{"compound": "Ca6SeTe5", "space_group": "C2/m", "method": "SOGGA11", "B0 [GPa]": 38}
{"compound": "Pd2Pt3Te", "space_group": "C2/m", "method": "vdW-DF3-opt2", "remark": "doubtful: the cell and its end members may not have kept one structure", "ΔE_mix vs. C2/m Pd5Te and C2/m Pt5Te [meV per atom]": -33.15}
{"compound": "Ba2Au6Tl3In3", "space_group": "Pm", "method": "SevenNet-l3i5 (machine-learned potential)", "ΔEf [eV per atom]": -0.4}
{"compound": "RaPdO3", "space_group": "P63mc", "system": "neutral Pd vacancy, 30-atom cell", "method": "r2SCAN meta-GGA", "theoretical width of the largest electronic gap close to EF [eV]": 1.562, "theoretical HOMO-LUMO gap [eV]": 0.000}
{"compound": "CuSO4", "space_group": "P21/m", "system": "sheet, 2 layers", "method": "r²SCAN+D3(BJ)", "remark": "not the ground state; doubtful", "harmonic average of the effective mass of holes over crystal directions [m0]": 3.291}
{"compound": "Rb", "system": "(001) film, about 11 Å thick, with In for the outermost Rb", "method": "MS-B86bl", "remark": "doubtful", "mean density of states in a window of roughly ±0.2 eV centred on EF [states/eV per atom]": 1.073}
{"compound": "Nb14VPt", "space_group": "P4/mmm", "system": "neutral v_Nb defect (site 4 of 5), 32-site supercell", "method": "r2SCAN meta-GGA", "mean density of states in a window of roughly ±0.4 eV centred on EF [states/eV per atom]": 1.001}
{"compound": "Ag6InAl", "space_group": "P4/mmm", "method": "DFT (PBEsol)", "mean density of states in a window of roughly ±0.4 eV centred on EF [states/eV per atom]": 0.302}
{"compound": "Hf2Zr2N3", "space_group": "C2/m", "system": "(110) surface, 9.2 Å film", "method": "r2SCAN meta-GGA", "workfunction [eV]": 3.4}
{"compound": "MgTiPdIn", "space_group": "P4mm", "system": "Ge_In defect, 1 out of 8", "method": "PET-OMAD-S (machine-learned potential)", "substitutional energy [eV]": -0.2}
{"compound": "Ca4SO3Cl4", "space_group": "C2", "method": "rev-vdW-DF2", "remark": "doubtful: the cell and its end members may not have kept one structure", "ΔE_mix vs. C2/m CaOCl and C2/m CaSCl [meV per atom]": 7.154}
{"compound": "La2MoO6", "space_group": "I41/acd", "system": "Ge_Mo defect, 1 out of 4", "method": "r2SCAN meta-GGA", "theoretical width of the largest electronic gap close to EF [eV]": 2.687, "theoretical HOMO-LUMO gap [eV]": 0.000, "experiment": "La2MoO6 (I41/acd): optical gap 3.65 eV (at an unstated temperature, by reflection spectroscopy, on a powder)"}